vdW-DF run on YAl3O6 [No. 12] (remark: doubtful) finished: hole mass (harmonic mean over directions) = 1.944 m_e
DFT (PBE) run on AgCo2Sn [No. 25] finished: formation energy = 0.3 eV/atom
DFT (PBEsol) run on NbW2CN2 [P-6m2] finished: volume = 10 Å³/atom
PET-OMat-S (machine-learned potential) run on ordered W0.5Mo0.5S2, isolated sheet, ΔL/L_0 = +3% along the in-plane direction orthogonal to a shortest lattice vector, other dimensions clamped finished: lowest optical phonon at the zone centre (negative if imaginary) = 137.5 cm⁻¹
PBE+D3(BJ) run on Ga4TeSeS2 [No. 156] finished: density = 4.713 g/cm³, mean distance to the nearest neighbour = 2.444 Å, lattice constant a = 3.769 Å, lattice constant c = 15.74 Å, mean distance from the Ga site to its 4 nearest neighbours = 2.460 Å
WC run on Fe [I4/mmm], +2.4% biaxial strain in the (001) plane finished: volume = 11 Å³/atom; vs measured: unstrained Fe (Im-3m): volume 11.78 Å³/atom (diffraction)
HSEsol run on CsMgF3 [No. 221], -1.5% [111] uniaxial strain finished: calculated band gap = 8.9 eV
GW (G0W0 from PBE) run on ordered Ga0.5Al0.5Sb [No. 160] finished: calculated smallest direct gap = 0.889 eV
DFT (r2SCAN) run on PbTi2SiO6 [No. 99] finished: formation energy = -2.5 eV/atom
DFT (r2SCAN) run on RuAl2 [No. 164] (remark: doubtful: differences from other cells or methods may come from unequal k-meshes, smearings or other settings; without LO-TO splitting) finished: highest zone-center phonon frequency = 356 cm-1
DFT (r2SCAN) run on Ta6NbC7 [No. 71], -2% (010) biaxial strain finished: calculated band gap = 0.0 eV
WC run on TiMo [No. 166] finished: density of states within about 0.2 eV of the Fermi level = 1.290 states/eV per atom, mean Fermi velocity = 4.015 10⁵ m/s
DFT (r2SCAN) run on Ba2TiSnO6 [No. 38] finished: lattice constant a = 8.081 Å, lattice constant b = 5.798 Å, lattice constant c = 5.820 Å, density = 6.543 g/cm³, mean distance to the nearest neighbour = 2.131 Å, shortest distance from Ba to its first shell of neighbours = 2.822 Å
DFT (LDA) run on Zn6S2Se3Te [No. 156] finished: elastic Debye temperature = 289.2 K
PBE0@PBE run on paraelectric LiNbO3 [No. 167], +0.5% (11-20) biaxial strain finished: calculated smallest direct gap = 5.168 eV; vs measured: unstrained LiNbO3 (R3c): smallest direct gap 4.3 eV (single crystal, 298 K, direct transition)
r²SCAN+D3(BJ)-ATM run on In5PAs4 [I-4] finished: volume = 28 Å³/atom
PBE0 run on TiSi2GeO8 [No. 2], with the lattice vectors of SnSi2GeO8 finished: calculated smallest direct gap = 4.077 eV
DFT (LDA) run on Ga2Al3P3As2 [No. 8], -1.5% (100) biaxial strain finished: hole mass (harmonic mean over directions) = 0.250 m_e, energy relative to the unstrained cell = 5.145 meV/atom, mean in-plane stress, positive in tension = -2.659 GPa
DFT (PBE) run on Pt3IrGeSi3 [No. 6] finished: volume = 15 Å³/atom
DFT (PBEsol) run on MgGeI4, isolated sheet finished: lowest optical phonon at the zone centre (negative if imaginary) = 49.70 cm⁻¹
DFT (PBE) run on CdZn3S2Se2 [No. 156], -3.6% (0001) biaxial strain finished: calculated smallest direct gap = 0.514 eV
RPBE run on fcc Pd finished: volume = 16 Å³/atom; vs measured: volume 14.75 Å³/atom (diffraction)
DFT (LDA) run on PbSnO2, isolated sheet, uniaxial strain of +1.5% parallel to the shortest primitive vector, no Poisson relaxation (remark: doubtful) finished: electron affinity = 3.2 eV
DFT (r2SCAN) run on HfSi2GeO8 [No. 2], under 12 GPa pressure finished: lattice constant a = 4.350 Å, lattice constant b = 5.128 Å, lattice constant c = 5.131 Å, density = 6.796 g/cm³, mean distance to the nearest neighbour = 1.787 Å, mean distance from the Hf site to its 6 nearest neighbours = 2.019 Å